First-principles data

Pt3VTe8 (P2/m, no. 10)
functional: PBE+D3(BJ)
magnetization M: 0.17 Bohr magnetons per atom

CdHg2Zn2S5 (Imm2)
functional: mBJ
orientationally averaged effective hole mass (harmonic average): 0.554 m_0

CsCl-type LiAu (Pm-3m)
functional: GGA-PBE
volumetric mass density: 11.08 g/cm3
average distance from each atom to its closest neighbor: 2.708 Å
a-axis lattice constant: 3.127 Å
⟨d⟩ from the Li site to its 8 NNs: 2.708 Å

Mo3CrN4 (P-3m1)
functional: MACE-MPA-0 (machine-learned potential)
C44: 189.6 GPa
νH: 0.298
vL (polycrystal): 8.844 km/s
transverse wave speed cT in a polycrystalline solid: 4.742 km/s
Debye temperature (elastic): 741.0 K

MnCuO2 (P4/mmm, no. 123), at 4.5 GPa
functional: GGA-PBE
a-axis lattice constant: 2.912 Å
c: 4.740 Å
volumetric mass density: 6.216 g/cm3
average distance from each atom to its closest neighbor: 2.059 Å
shortest bond length from Cu to its first coordination sphere: 2.059 Å
longest Cu–neighbour distance in the first coordination sphere: 2.059 Å
observed: MnCuO2 (crednerite, C2/m) at ambient pressure: density 5.46 g/cm³ (calculated from X-ray cell)

PbAl2SrO6 (I-42m, no. 121), on the lattice of SrAl2TiO6
functional: MS2
computed minimum vertical band gap: 0.376 eV

In4TeSeS2 (P3m1), +3% biaxial strain in the (0001) plane, other dimensions held
functional: PBE+D3(BJ)
average distance from each atom to its closest neighbor: 2.682 Å
shortest bond length from S to its first coordination sphere: 2.612 Å
longest S–neighbour distance in the first coordination sphere: 2.613 Å

GaIn2ScO6 (R3, no. 146)
functional: DFT-LDA
ΔHf: -2.38 eV/atom

ZrSSe, 2D sheet
functional: GGA-PBE
remark: without LO-TO splitting
highest Γ-point phonon frequency: 311 cm-1

Sc2BN3 (P-3m1, no. 164)
functional: PET-OMat-S (machine-learned potential)
C11: 102.0 GPa
C12: 433.3 GPa
C13: 115.6 GPa
C33: 458.4 GPa
C44: -40.17 GPa

Pb3CdCs4Br12 (Im-3m, no. 229), +2.4% biaxial strain in the (001) plane, other dimensions held
functional: GGA-PBEsol
effective mass of electrons: 0.29 m_0

tetragonal BaC2
functional: GGA-PBEsol
computed minimum vertical band gap: 2.123 eV

LiMgZnMn3O8 (R3m), -2.25% biaxial strain in the (0001) plane
functional: SevenNet-l3i5 (machine-learned potential)
atomic volume: 10.4 Å³/atom

HfCaSc2O6 (R3, no. 146)
functional: SevenNet-l3i5 (machine-learned potential)
atomic volume: 12.7 Å³/atom

Zn2MgO3 (I-4m2, no. 119)
functional: GW (G0W0@PBE)
computed minimum vertical band gap: 2.968 eV
observed: Zn2MgO3 (alloy, P63mc): band gap 3.99 eV (film, optical transmission)

Ti2SrBaS6 (P-6m2, no. 187)
functional: GGA-PBEsol
ΔHf: -1.67 eV/atom